## tongbaite (Cr3C2), at a pressure of 4.5 GPa
r²SCAN results
lattice constant a: 5.415 Å
lattice constant b: 2.776 Å
lattice constant c: 11.33 Å
density: 7.020 g/cm³
mean distance to the nearest neighbour: 1.995 Å
shortest distance from Cr to its first shell of neighbours: 1.980 Å
experiment: Cr3C2 (Pnma): a = 5.533, b = 2.829, c = 11.472 Å (diffraction, on the paper's own axes); Cr3C2 (orthorhombic, Pnma) at ambient pressure: density 6.68 g/cm³ (X-ray density)

## FePt (Pm-3m)
PET-OMat-S (machine-learned potential) results
remark: not the ground state
formation energy: -0.06 eV/atom
experiment: FePt (P4/mmm): formation enthalpy -45.9 kJ/mol, or -0.238 eV per atom (give or take 0.02)

## Ag2P2O7 (C2/m, monoclinic)
r²SCAN results
formation energy: -1.60 eV/atom

## NaLiMgZrSe4 (P2/m, monoclinic), -1.5% [100] uniaxial strain
revPBE0 results
calculated smallest direct gap: 2.010 eV

## Ca2AlCrF10 (P-1)
r²SCAN results
magnetic moment: 0.21 μB/atom

## Nb7Co (Im-3m)
HSE results
density of states within about 0.2 eV of the Fermi level: 0.833 states/eV per atom
spin polarisation near the Fermi level: 15.83 %
largest spin moment on one atom: 1.840 μB

## Ca3Mn2CoRu3Sb6 (F222)
PBEsol+DMFT results
largest lasting moment of a d shell in the paramagnet: 2.976 μB
largest instantaneous moment of a d shell: 3.240 μB

## LaNa3Te3 (R-3, rhombohedral)
r²SCAN results
lattice constant a: 8.675 Å
lattice constant c: 22.98 Å
density: 3.929 g/cm³
mean distance to the nearest neighbour: 3.066 Å

## Fe2Ir2Pd3 (R3m, rhombohedral)
r²SCAN results
magnetic moment: 1.08 μB/atom

## Nb3Cr2Mo4 (P-3m1, trigonal)
SCAN results
remark: doubtful: it includes the strain energy of another functional's geometry
formation energy: 0.04 eV/atom

## VN4 (P-1, triclinic)
HSE results
remark: not the ground state
density of states within about 0.2 eV of the Fermi level: 0.074 states/eV per atom
spin polarisation near the Fermi level: 32.99 %
largest spin moment on one atom: 2.258 μB

## LiScPb2O6 (R3, rhombohedral)
r²SCAN results
calculated band gap: 1.48 eV

## Cu (Fm-3m)
AM05 results
bulk modulus: 176 GPa
experiment: bulk modulus 133 GPa (typical textbook value)

## CuIn2BiSe2 (I-4m2, tetragonal)
DFT-LDA results
shear modulus (Hill average): 17.37 GPa
Young's modulus (Hill average): 47.14 GPa
elastic constant C11: 86.48 GPa
elastic constant C12: 35.55 GPa
elastic constant C13: 46.73 GPa
elastic constant C33: 64.80 GPa

## In2Al3PAs4 (Imm2, orthorhombic), (001) plane strained biaxially by +2%
GGA-PBEsol results
remark: doubtful
mean electronic relative permittivity: 11.28
long-wavelength refractive index (mean over directions): 3.359

## Ti3Sn (Pm-3m, cubic), (001) plane strained biaxially by -1.6%
SevenNet-0 (machine-learned potential) results
energy relative to the unstrained cell: 2.069 meV/atom
mean in-plane stress, positive in tension: -1.169 GPa